Calculated properties

We ran r2SCAN+rVV10 on the (001) face of IrScO4 (P21/c) (10.5-Å-thick slab) and found that its electronic density of states near the Fermi level (within about 0.2 eV) is 0.568 states/eV per atom.
We ran LDA on Ba3Pd2Ag7 (C2/m) and found that its electronic density of states near the Fermi level (within about 0.4 eV) is 0.439 states/eV per atom.
We ran PBEsol on the (100) face of ZnPtZr4 (C2/m) (21.7-Å-thick slab) and found that its surface energy is 2.2 J m-2.
We ran PBEsol+D3(BJ) on Bi_{Ge} in Mg6SrGe2 (P4/mmm) (1 out of 8) and found that its electronic density of states near the Fermi level (within about 0.4 eV) is 0.356 states/eV per atom.
We ran r2SCAN on S substituting for P in In6PAs2Sb3 (P3m1) (1 in 4) and found that its substitutional energy is -0.3 eV.
When the (100) face of Hg2CdSeTe2 (Imm2) (11.3-Å-thick slab) is calculated with PBEsol, the surface energy is 0.2 J m-2.
When Ti3Hf2CN4 (I4mm) is calculated with PBEsol, the formation energy per atom is -1.8 eV atom⁻¹.
When the (11-20) face of Ga4BAs3Sb2 (R3m) (6.0-Å-thick slab) is calculated with vdW-DF3-opt2, the ionization potential is 5.1 eV.
When ZnRh2Nb (I4/mmm) is calculated with optB88-vdW, the electronic density of states near the Fermi level (within about 0.2 eV) is 0.385 states/eV per atom and the average Fermi velocity is 5.489 10⁵ m/s.
We ran HSE06 on Hf_{Pd} (next to 9 Pd and 5 Ti) in Pd5Ti3 (P4/mmm) (1 out of 20) and found that its substitutional energy is 2.1 eV.
We ran r2SCAN on Pd substituting for Co in B2 CoGa (Pm-3m) (1 in 16) and found that its unit cell dimension a is 2.871 Å and its average nearest-neighbor distance at the 8-coordinate dopant site is 2.565 Å.
We ran SCAN+rVV10 on the (11-20) face of WAlLaO6 (P312) (10.1-Å-thick slab) and found that its electron affinity (EA) is 4.1 eV.
We ran PBEsol on GaZn4Ba5 (P4/mmm) and found that its second-order elastic constant C33 is 44.17 GPa, its second-order elastic constant C44 is 21.38 GPa, its Voigt-Reuss-Hill Poisson ratio ν_VRH is 0.217, its longitudinal sound speed in the polycrystalline material is 3.035 km s⁻¹, its transverse elastic wave velocity in the polycrystal is 1.825 km s⁻¹ and its Debye temperature derived from elastic moduli is 189.8 K.
We ran PET-MAD-S 1.6 (machine-learned potential) on CdPb4S5 (Immm) (remark: without LO-TO splitting) and found that its ω_max(Γ) is 247 1/cm.
When AlCa2Si (Amm2) is calculated with r2SCAN, the formation energy per atom is -0.5 eV atom⁻¹.
We ran HSE06 on B_{As} in enargite Cu3AsS4 (1 out of 4) and found that its calculated maximum gap around the Fermi energy is 1.147 eV and its calculated occupied-unoccupied gap is 0.000 eV. In the lab, undoped Cu3AsS4 (Pmn21) shows a band gap of 1.28 eV (powder, diffuse reflectance absorption edge).